Computed values

Task: estimate the PBE+D4 result for GaInSe2 [P-6m2] (remark: without LO-TO splitting).
Answer: top zone-centre optical mode 280 cm⁻¹

Q: What does r²SCAN+D3(BJ) give for Au (+1.6% uniaxial strain parallel to [001])?
A: The theoretical bandgap energy is 0.00 eV.
In experiments on unstrained Au (Fm-3m), the band gap is 0 eV (a metal, no gap).

Task: estimate the DFT-LDA result for MnNbSi2 [Pmn2_1].
Answer: N(E) within ~0.2 eV of EF 0.645 states/eV per atom, spin polarization near the Fermi level -1.00 % and maximum local spin moment 1.026 Bohr magnetons

Task: estimate the RPBE result for rock salt ClLi [Fm-3m] (pressure: 4.5 GPa).
Answer: electron effective mass m* 0.43 mₑ

Q: What does DFT (PBEsol) give for BeP2Sc2Te [P-6m2] (remark: doubtful: the gap is so narrow that the bands may be inverted)?
A: The electron effective mass m* is 0.65 mₑ.

Q: What does PBEsol0 give for MoS3SeW [P3m1] ((0001) plane strained biaxially by -0.8%)?
A: The theoretical min. direct gap is 2.465 eV.

Q: What does r2SCAN meta-GGA give for PtSi [P2_13]?
A: The N(E) within ~0.2 eV of EF is 0.183 states/eV per atom.

Q: What does WC give for a sheet of CdSiSeTe2 (remark: doubtful)?
A: The N(E) within ~0.2 eV of EF is 0.371 states/eV per atom.

Task: estimate the PET-OMat-S (machine-learned potential) result for CGe2Si2Sn [P3m1] (-3% uniaxial strain parallel to [0001]).
Answer: strain-induced change in total energy 6.958 meV per atom and stress along the uniaxial loading direction (positive for tension) -3.914 GPa

Q: What does DFT-LDA give for Nb2CGe [R-3m]?
A: The N(E) within ~0.2 eV of EF is 0.595 states/eV per atom and the mean magnitude of the group velocity on the Fermi surface is 4.818 10⁵ m/s.

Q: What does DFT (PBEsol) give for AsGa2N [Cm] ((001) plane strained biaxially by -1%)?
A: The atomic volume is 16.3 Å3/atom.

Q: What does DFT (PBE) give for AlAsBBi [P3m1] (remark: without LO-TO splitting)?
A: The top zone-centre optical mode is 570 cm⁻¹.